{"compound": "Ti2Se", "space_group": "P63/mmc", "method": "optB86b-vdW", "atomic volume [Å3/atom]": 17, "experiment": "Ti2Se (Pnnm): volume 16.46 Å³/atom (diffraction)"}
{"compound": "PdPt2NiV2", "space_group": "Pmm2", "method": "HSE06", "average DOS within approximately ±0.4 eV of the Fermi level [states/eV per atom]": 0.546, "Γ-point frequency of the computational cell's topmost phonon branch [cm^-1]": 270.9, "energy of mixing ΔE_mix (reference states: V2Pt3Pd and V2Ni3Pd, both in space group Pmm2) [meV per atom]": -20.68}
{"compound": "Sn3MgSe4", "space_group": "Cmmm", "method": "HSE06", "formation energy [eV/atom]": -0.6}
{"compound": "In2AuPd", "space_group": "P4/mmm", "system": "at 10 GPa", "method": "r2SCAN", "volumetric strain [%]": -7.321}
{"compound": "Al2AgZr2", "space_group": "P4/mbm", "method": "LDA", "remark": "doubtful: it includes the strain energy of another functional's geometry", "formation energy [eV/atom]": -0.4}
{"compound": "Fe3SnGe2", "space_group": "P6/mmm", "method": "HSE06", "average DOS within approximately ±0.2 eV of the Fermi level [states/eV per atom]": 0.294, "spin polarisation near the Fermi level [%]": -3.28, "maximum local spin moment [μ_B]": 2.905}
{"compound": "Cu2NaKSe2", "space_group": "P-3m1", "system": "(0001) biaxial strain, ε = -1%", "method": "PBEsol", "ΔE vs. the undeformed cell [meV per atom]": 2.212, "half-trace of the in-plane stress tensor (compression negative) [GPa]": -1.680}
{"compound": "MgAg2Cu", "space_group": "I4/mmm", "system": "+2.4% biaxial strain in the (110) plane", "method": "r2SCAN", "computed band gap Eg [eV]": 0.0}
{"compound": "InScS2", "space_group": "R-3m", "method": "PBEsol", "remark": "without LO-TO splitting", "highest phonon wavenumber at q = 0 (without LO–TO splitting) [cm^-1]": 316}
{"compound": "ScGaRb2O4", "space_group": "P2/m", "system": "using the K2GaScO4 cell parameters", "method": "r2SCAN", "remark": "without LO-TO splitting", "highest phonon wavenumber at q = 0 (without LO–TO splitting) [cm^-1]": 596}
{"compound": "Ge2BiNbO6", "space_group": "R3", "method": "r2SCAN", "conduction-band effective mass [m₀]": 1.88}
{"compound": "AlZrHf", "space_group": "Pm", "method": "r2SCAN", "atomic volume [Å3/atom]": 21}
{"compound": "LaSeF", "space_group": "P63mc", "method": "r2SCAN", "reciprocal of the direction-averaged inverse hole effective mass [m₀]": 2.062}
{"compound": "K2H2S", "space_group": "C2/c", "method": "MACE-MPA-0 (machine-learned potential)", "formation energy [eV/atom]": -0.7}
{"compound": "SnLiRbCl6", "space_group": "P312", "system": "at 3 GPa", "method": "r²SCAN+D3(BJ)", "lowest zone-center optical phonon frequency (negative if imaginary) [cm^-1]": 23.42, "orientationally averaged electronic relative permittivity εr,∞": 2.853, "polarization-averaged long-wavelength refractive index": 1.689, "birefringence Δn (ne − no)": -0.052}
{"compound": "Zn2Mg3S3Se2", "space_group": "R3m", "system": "at 2 GPa", "method": "r2SCAN", "volumetric strain [%]": -3.001}
{"compound": "monoclinic Mo2HfO8", "space_group": "C2/c", "system": "-1.5% strain applied along the [100] axis", "method": "HSE06", "atomic volume [Å3/atom]": 13}
{"compound": "Pb2PtCaO6", "space_group": "Cmmm", "system": "at 2.5 GPa", "method": "PET-OMat-S (machine-learned potential)", "lowest zone-center optical phonon frequency (negative if imaginary) [cm^-1]": 68.98}
{"compound": "Ga3BP4", "space_group": "P-4m2", "method": "r²SCAN0", "computed band gap Eg [eV]": 2.2}
{"compound": "K4H4TeS3", "space_group": "P1", "method": "LDA", "remark": "doubtful: it includes the strain energy of another functional's geometry", "formation energy [eV/atom]": -0.7}
{"compound": "BiAg3K3P", "space_group": "R3m", "method": "PBEsol+SOC", "remark": "doubtful: it includes the strain energy of another functional's geometry", "energy of mixing ΔE_mix (reference states: K3Ag3Bi2 and K3Ag3P2, both in space group R-3m) [meV per atom]": 18.29}
{"compound": "CaAl2TiO6", "space_group": "R3", "method": "PBEsol+DMFT", "computed band gap Eg [eV]": 4.5}
{"compound": "TiMoWC3", "space_group": "P-6", "method": "BEEF-vdW", "remark": "without LO-TO splitting", "highest phonon wavenumber at q = 0 (without LO–TO splitting) [cm^-1]": 646}
{"compound": "B11 TiAg", "space_group": "P4/nmm", "system": "+3.6% shear strain between [100] and [001]", "method": "PBEsol", "remark": "without LO-TO splitting", "highest phonon wavenumber at q = 0 (without LO–TO splitting) [cm^-1]": 304}